Compound & Space group & Case & Functional & Remark & Result & expt. \\
\hline
Ga2CO & P3m1 & (11-20) surface, 5.0 Å film & DFT (PBE) & - & E_vac − EF 4.97 eV & - \\
L11 PtCu & R-3m & Ag substituting for Cu, 12.5% Ag & DFT (PBEsol) & - & unit-cell parameter a 2.702 Å; unit-cell parameter c 13.04 Å; average of the 12 shortest interatomic distances from the doping site 2.715 Å; relative change in volume per atom 2.078 % & - \\
2H-SnS2 & P-3m1 & sheet, 4 layers & PBEsol+D3(BJ) & - & energy of cleavage 0.54 J m-2 & - \\
Na2CdSnSe4 & C2/m, No. 12 & - & revPBE & doubtful: it includes the strain energy of another functional's geometry & enthalpy of formation -0.65 eV per atom & - \\
Co4Si3Ge & R3, No. 146 & - & r2SCAN0 & doubtful: it includes the strain energy of another functional's geometry & formation energy referenced to the P213 phases of CoSi and CoGe 20.14 meV atom⁻¹ & - \\
Bi2InSbS2Te4 & Pm & sheet, 2 layers & r2SCAN+D4 & doubtful & electron affinity (EA) 4.36 eV & - \\
zinc-blende CdTe & F-43m & (110) surface, 6.8 Å film & SevenNet-l3i5 (machine-learned potential) & - & E_surf 0.20 J m-2 & - \\
V4Co2Ni2Si3Ge & Fmm2, No. 42 & - & SevenNet-l3i5 (machine-learned potential) & - & enthalpy of formation -0.38 eV per atom & - \\
BeMgO2 & P3m1 & (11-20) surface, 4.5 Å film & DFT (PBE) & - & average nearest-neighbor distance 1.666 Å; separation of the film's two opposite outermost atomic planes 3.224 Å; minimum nearest-neighbour distance 1.534 Å & - \\
WMo(001) surface & P21/m, No. 11 & 20.5 Å thick film & PET-OMAD-S (machine-learned potential) & - & E_surf 3.62 J m-2 & - \\
Si5C4Ge & Cm & Ga substituting for Si (next to 3 C), 1 in 15 & PET-OMat-S (machine-learned potential) & - & substitution energy E_sub 0.62 eV & - \\
FeCoB2(100) surface & Pmn21, No. 31 & 6.0 Å thick film & DFT (PBEsol) & - & E_vac − EF 5.15 eV & - \\
CaC2-II(010) surface & - & 6.1 Å thick film & DFT (PBE) & - & VBM depth below vacuum 4.91 eV & - \\
rock-salt BaTe & Fm-3m & - & DFT (PBEsol) & - & unit-cell parameter a 6.954 Å; density 5.233 g/cm^3; average nearest-neighbor distance 3.477 Å; avg. distance from Te to its 6 NNs 3.477 Å & a = 6.99 Å (powder, X-ray diffraction), density = 5.13 g/cm³ (298 K) \\
diamond-cubic Ge & Fd-3m & neutral Ge vacancy, 32-atom cell, from the pure elements & AM05 & doubtful & defect formation enthalpy ΔHf 2.72 eV & Ge (Fd-3m): vacancy formation energy = 192.9 kJ/mol \\
NiPd3Pt2Si3 & Amm2 & - & DFT (PBE) & - & electronic DOS in a window of about ±0.4 eV centered on the Fermi energy 0.221 states/eV per atom; formation energy referenced to the Amm2 phases of Pd4Pt2Si3 and Ni4Pt2Si3 -18.87 meV atom⁻¹ & - \\
Mg2Zn3O5 & Imm2 & N substituting for O (next to 3 Mg and 1 Zn), 10% N & hybrid DFT (HSE06) & - & theoretical energy separation between the highest filled and lowest empty states 2.032 eV; total magnetization of the cell 1 Bohr magnetons; highest spin magnetic moment among all atomic sites 0.556 Bohr magnetons & - \\
TiAsCl & P3m1, No. 156 & 2D sheet, 2L & PBE+D3(BJ) & doubtful & VBM depth below vacuum 4.94 eV & - \\
Zn3SSeTe & P3m1, No. 156 & neutral Te_{Se} defect, supercell size: 24 atoms & DFT (PBEsol) & - & average displacement of first-nearest-neighbor atoms away from the defect site 0.118 Å; maximum displacement of a host atom from its unrelaxed position 0.187 Å & - \\
TiNbB2(010) surface & Amm2, No. 38 & 4.9 Å thick film & DFT (PBE) & - & electronic DOS in a window of about ±0.2 eV centered on the Fermi energy 0.995 states/eV per atom & - \\
Ge3SiO8 & C2/m, No. 12 & Ga_{Si} defect, sublattice concentration 1/4 & DFT (r2SCAN) & - & substitution energy E_sub 4.35 eV & - \\
InBiPCl & R3m & - & DFT-LDA & doubtful: it includes the strain energy of another functional's geometry & enthalpy of formation -0.38 eV per atom & - \\
HfZrO4 & P-4m2, No. 115 & - & DFT-LDA & - & effective mass of electrons 0.79 mₑ & - \\
WTaO4 & P-421m, No. 113 & - & DFT (r2SCAN) & - & unit-cell parameter a 4.921 Å; unit-cell parameter c 5.675 Å & - \\
Al6WO12 & R-3, No. 148 & - & DFT (PBE) & - & density 5.040 g/cm^3; average nearest-neighbor distance 1.884 Å; unit-cell parameter a 8.689 Å; unit-cell parameter c 8.128 Å; avg. distance from Al to its 6 NNs 1.955 Å & - \\
MgZnO2(11-20) surface & P3m1, No. 156 & 9.9 Å thick film & DFT (PBE) & - & VBM depth below vacuum 5.76 eV & - \\
Ta2BP & R-3m & - & DFT (PBE) & doubtful: it includes the strain energy of another functional's geometry & enthalpy of formation -0.64 eV per atom & - \\
Ba2TaSnO6 & P4/mmm, No. 123 & - & DFT (PBE) & - & unit-cell parameter a 4.188 Å; unit-cell parameter c 8.559 Å & - \\
defect stannite ZnIn2Se4(101) surface & - & 15.7 Å thick film & HSE06@PBE & - & electron affinity (EA) 4.74 eV & - \\
InScO3(11-20) surface & R3c, No. 161 & 5.5 Å thick film & hybrid DFT (HSE06) & - & VBM depth below vacuum 7.43 eV & - \\
θ-Al2O3(001) surface & - & 22.0 Å thick film & DFT (PBE) & - & E_surf 1.41 J m-2 & Al2O3 (phase not stated): mean surface energy = 0.905 J/m² (face) \\
CoNi6(100) surface & C2/m, No. 12 & 14.9 Å thick film & DFT (r2SCAN) & - & net spin moment 0.88 μ_B/atom & - \\